{"formula": "Co3Fe9O16", "sg": "P2/m", "xc": "r²SCAN+U", "volume [Å3/atom]": 11}
{"formula": "FeCoRhGa", "sg": "F-43m", "xc": "r2SCAN", "volume [Å3/atom]": 13}
{"formula": "TlI7", "sg": "P2_12_12", "xc": "r²SCAN+rVV10", "volume [Å3/atom]": 41}
{"formula": "Hf5Sn3N", "sg": "P6_3/mcm", "xc": "PBEsol", "volume [Å3/atom]": 19}
{"formula": "LiNiPtGe", "sg": "Pmmm", "xc": "r2SCAN", "volume [Å3/atom]": 13}
{"formula": "spinel Li2MnCl4", "xc": "r²SCAN+U", "volume [Å3/atom]": 21}
{"formula": "silver orthophosphate", "sg": "C2", "experiment": "Ag3PO4 (P-43n): volume 13.68 Å³/atom (diffraction)", "xc": "r2SCAN", "volume [Å3/atom]": 14}
{"formula": "CaCu3Mn3RuO12", "sg": "R-3", "xc": "r2SCAN", "volume [Å3/atom]": 10}
{"formula": "V3AuC", "sg": "Cmcm", "xc": "r2SCAN", "volume [Å3/atom]": 13}
{"formula": "Li5Ti3O8", "sg": "R-3m", "xc": "r²SCAN+U", "volume [Å3/atom]": 9}
{"formula": "RbPb2Br5", "sg": "Cmmm", "experiment": "RbPb2Br5 (I4/mcm): volume 32.05 Å³/atom (diffraction)", "xc": "HSEsol", "volume [Å3/atom]": 38}
{"formula": "CsMnBr3", "sg": "P63/mmc", "experiment": "volume 32.76 Å³/atom (diffraction)", "xc": "r²SCAN+U+rVV10", "volume [Å3/atom]": 32}
{"formula": "SrAlGe", "sg": "P-6m2", "xc": "r2SCAN", "volume [Å3/atom]": 25}
{"formula": "Hf2WRe3", "sg": "P63/mmc", "xc": "r2SCAN", "volume [Å3/atom]": 17}
{"formula": "TiTa2Os4IrB2", "sg": "P4/mbm", "xc": "PBE", "volume [Å3/atom]": 13}
{"formula": "RbNaV2O6", "sg": "C2/c", "xc": "r²SCAN+rVV10", "volume [Å3/atom]": 15}
{"formula": "BeSiN2", "sg": "P-3m1", "experiment": "BeSiN2 (Pna21): volume 8.36 Å³/atom (diffraction)", "xc": "r²SCAN+rVV10", "volume [Å3/atom]": 9}
{"formula": "tungsten(VI) oxide", "sg": "Pnma", "experiment": "WO3 (P21/c): volume 13.22 Å³/atom (diffraction)", "xc": "r2SCAN", "volume [Å3/atom]": 13}
{"formula": "ScCuZnP2", "sg": "P3m1", "xc": "r2SCAN", "volume [Å3/atom]": 16}
{"formula": "Cs3Sr2CaBi3", "sg": "Pmmn", "xc": "r²SCAN+rVV10", "volume [Å3/atom]": 48}
{"formula": "LiZnH2(BH4)", "sg": "Cc", "xc": "PBE", "volume [Å3/atom]": 10}
{"formula": "Y2PdSb2", "sg": "P63mc", "xc": "r²SCAN+rVV10", "volume [Å3/atom]": 25}
{"formula": "CeB4C2", "sg": "I4/mmm", "xc": "PBE", "volume [Å3/atom]": 8}
{"formula": "Y4PtCd", "sg": "F-43m", "xc": "r2SCAN", "volume [Å3/atom]": 27}